| Crystal | Space group | Case | experimental value | Theory | Remark | Result |
|---|---|---|---|---|---|---|
| orthorhombic potassium plumbate | Cmc2_1 | - | K2PbO3 (P63/mcm): volume 15.87 Å³/atom (diffraction) | HSE06+D3 | - | volume 17.7 A^3/atom |
| NbIn31Sn16S16 | P1 | no spin | - | r²SCAN+rVV10 | - | D_calc 5.21 g/cc; cohesive energy 3.28 eV atom⁻¹ |
| NiGe2 | Cmce | - | - | r²SCAN | - | average vacancy-set energy 0.48 eV |
| tetragonal ZrNbGa6 | P4/mmm | - | - | r²SCAN | - | magnetic moment 0.00 μB per atom |
| orthorhombic SmInS3 | Pnma | - | - | HSE | 4f moments left out | magnetic moment 0.00 μB per atom |
| hexagonal LaTiGe3 | P6_3/mmc | - | - | r²SCAN | - | bulk modulus B 97 GPa |
| tetragonal Pt5SnSi | P4/mmm | (112) surface plane | - | r²SCAN | - | Ead of H using r²SCAN -0.76 eV; Ead of O using r²SCAN 0.16 eV; E_ads(H) − E_ads(O) (r2SCAN) -0.92 eV |
| PdSc7B24O48 | P1 | - | - | r²SCAN | - | enthalpy of formation -2.75 eV atom⁻¹ |